revPBE gives orthorhombic PtCo3Fe2 (No. 65) (remark: doubtful: it includes the strain energy of another functional's geometry) a formation enthalpy of 0.00 eV atom⁻¹.

DFT (PBEsol) predicts that orthorhombic Co4Ir2TaW (No. 38) has a formation enthalpy of -0.30 eV atom⁻¹.

PET-OMat-S+D3(BJ) (machine-learned potential) predicts that monoclinic HgZn3Se4 (No. 6) has a formation enthalpy of -0.51 eV atom⁻¹.

DFT (LDA) predicts that monoclinic BiSbSeTe2 (No. 12) (remark: doubtful: it includes the strain energy of another functional's geometry) has a formation enthalpy of -0.21 eV atom⁻¹.

SCAN predicts that a sheet of BiSbTe3 (remark: doubtful: it includes the strain energy of another functional's geometry) has a formation enthalpy of -0.10 eV atom⁻¹.

DFT (r2SCAN) gives hexagonal WVC2 (No. 187) a formation enthalpy of -0.24 eV atom⁻¹.

DFT (PBE) gives MgHfO3 (R3c) a formation enthalpy of -3.21 eV atom⁻¹.

DFT (LDA) gives monoclinic PtNbSe4 (No. 10) (remark: doubtful: it includes the strain energy of another functional's geometry) a formation enthalpy of -0.43 eV atom⁻¹.

DFT (PBEsol) predicts that trigonal Hf2GeO6 (No. 164) has a formation enthalpy of -2.76 eV atom⁻¹.

DFT (LDA) predicts that rhombohedral Sn5C4Ge (No. 160) has a formation enthalpy of 0.84 eV atom⁻¹.

PBE+D3(BJ) gives trigonal Nb4S3Se3Te2 (No. 156) a formation enthalpy of -0.85 eV atom⁻¹.

PBE+D3(BJ) gives NaKHgTe2 (P-4m2) (remark: doubtful: it includes the strain energy of another functional's geometry) a formation enthalpy of -0.43 eV atom⁻¹.

DFT (LDA) predicts that trigonal PdCo6 (No. 164) (remark: doubtful: it includes the strain energy of another functional's geometry) has a formation enthalpy of 0.08 eV atom⁻¹.

DFT (PBEsol) gives NbGe2Sb (R3m) a formation enthalpy of 0.06 eV atom⁻¹.

DFT (PBE) gives orthorhombic TlCo2Tm2 (No. 26) a formation enthalpy of -0.21 eV atom⁻¹.

PET-MAD-S 1.6 (machine-learned potential) predicts that Rb2FCl (P4/mmm) has a formation enthalpy of -2.47 eV atom⁻¹.

PET-OMat-S (machine-learned potential) gives rhombohedral NbBiCs4I12 (No. 166) a formation enthalpy of -1.10 eV atom⁻¹.

revPBE gives monoclinic HfSiO4 (No. 5) (remark: doubtful: it includes the strain energy of another functional's geometry) a formation enthalpy of -2.85 eV atom⁻¹. Measurements on HfSiO4 (I41/amd) find a formation enthalpy of -2050 kJ/mol (powder, 298 K, drop solution calorimetry).

r2SCAN+rVV10 predicts that CrReO6 (P4mm) has a formation enthalpy of -1.57 eV atom⁻¹.

DFT (PBEsol) gives CdFe2O4 (I41/amd) a formation enthalpy of -1.18 eV atom⁻¹. Measurements on CdFe2O4 (Fd-3m) find a formation enthalpy of -1069.8 kJ/mol.

MACE-MPA-0 (machine-learned potential) predicts that rhombohedral Mo2TiSi2C5 (No. 160) has a formation enthalpy of 0.07 eV atom⁻¹.

DFT (PBEsol) gives HfSn3O8 (C222) a formation enthalpy of -2.12 eV atom⁻¹.

DFT (LDA) gives rhombohedral AlGaS3 (No. 148) a formation enthalpy of -1.09 eV atom⁻¹.

MACE-MPA-0 (machine-learned potential) predicts that NaGaZr2O6 (P4/mmm) has a formation enthalpy of -2.34 eV atom⁻¹.